Computed values

Measurements on unstrained C8H8OS2 (P-1) find a volume of 10.56 Å³/atom (123 K, diffraction).
Task: estimate the r²SCAN+D3(BJ)-ATM result for C8H8OS2 in P-1, #2 (+1% (001) biaxial strain).
Answer: volume 10.5 Å³/atom

Task: estimate the r²SCAN result for TiTa3B4 (titanium tantalum boride) in Pmm2, #25.
Answer: volume 11.1 Å³/atom

Q: What does PBEsol give for Sc3Zr3MnSb2 in P-62m (at 3 GPa)?
A: The volume is 20.4 Å³/atom.

Q: What does HSE06 give for Zr4Pt2NiPd intermetallic in Pm, #6?
A: The volume is 18.4 Å³/atom.

Q: What does PET-OMat-S (machine-learned potential) give for FeSbSe in P21/c, #14 (-2.4% (001) biaxial strain)?
A: The volume is 17.5 Å³/atom.

Q: What does MACE-MPA-0 (machine-learned potential) give for Sc2GeS in P3m1, #156?
A: The volume is 19.3 Å³/atom.

Task: estimate the r²SCAN+rVV10 result for TaNi2B4 in Immm (at 1.5 GPa).
Answer: volume 8.5 Å³/atom

When LiGaSe2 (Pna21) is measured, the volume is 22.98 Å³/atom (diffraction).
Task: estimate the SevenNet-0 (machine-learned potential) result for LiGaSe2 (lithium gallium selenide) in P-4m2, #115.
Answer: volume 24.0 Å³/atom

Q: What does r²SCAN give for RbPbRhF6 (rubidium lead rhodium fluoride) in F-43m, #216 (at 6 gigapascals)?
A: The volume is 13.4 Å³/atom.

Task: estimate the PBEsol result for GdC2 in C2/m.
Answer: volume 13.2 Å³/atom

Task: estimate the r²SCAN result for Ga2Al4AsBi5 in P3m1, #156.
Answer: volume 30.5 Å³/atom

Task: estimate the PBEsol result for GeTiO3 in Pm-3m, #221.
Answer: volume 11.3 Å³/atom

Task: estimate the PBEsol result for Li4ZrS4 in I-42m.
Answer: volume 21.4 Å³/atom

Measurements on unstrained VO2 (P42/mnm) find a volume of 9.77 Å³/atom (diffraction).
Q: What does PBEsol give for rutile VO2 in P42/mnm (+0.75% uniaxial strain along [110])?
A: The volume is 9.7 Å³/atom.

Experimentally, unstrained C6H7N3O3 (P21/c) has a volume of 9.46 Å³/atom (173 K, diffraction).
Task: estimate the PET-OMat-S+D3(BJ) (machine-learned potential) result for C6H7N3O3 in P21/c, #14 (-0.8% (001) biaxial strain).
Answer: volume 9.2 Å³/atom

In the lab, Lu2Si2O7 (C2/m) at ambient pressure shows a volume of 12.51 Å³/atom (293 K, diffraction).
Q: What does PBEsol give for thortveitite-type Lu2Si2O7 (at 3 gigapascals)?
A: The volume is 12.3 Å³/atom.

In experiments on C4H12Al2B12Cl12 (P21/c) at ambient pressure, the volume is 15.47 Å³/atom (100 K, diffraction).
Q: What does r²SCAN+D4 give for C4H12Al2B12Cl12 in P21/c, #14 (at 2 gigapascals)?
A: The volume is 13.4 Å³/atom.

Experiment gives TaCo2 (Fd-3m) a volume of 12.59 Å³/atom (diffraction).
Task: estimate the rVV10 result for TaCo2 intermetallic in Fd-3m, #227.
Answer: volume 12.9 Å³/atom

Q: What does r²SCAN give for Ba2AgAuIn in Imm2?
A: The volume is 31.1 Å³/atom.

Task: estimate the PBEsol result for Al3B3As4Sb2 in P3m1, #156.
Answer: volume 19.8 Å³/atom

Task: estimate the PBEsol result for MgZn3Hg2S6 (magnesium zinc mercury sulfide) in P1, #1.
Answer: volume 21.6 Å³/atom

Task: estimate the LDA result for CoPt6In in P4/mmm (remark: not the ground state).
Answer: volume 14.7 Å³/atom

Q: What does PET-OMAD-S (machine-learned potential) give for Pt2Al3 in P63/mmc (at 6 GPa)?
A: The volume is 16.2 Å³/atom.

Q: What does r²SCAN give for Zr2CrN (zirconium chromium nitride) in P63/mmc, #194 (remark: not the ground state)?
A: The volume is 16.2 Å³/atom.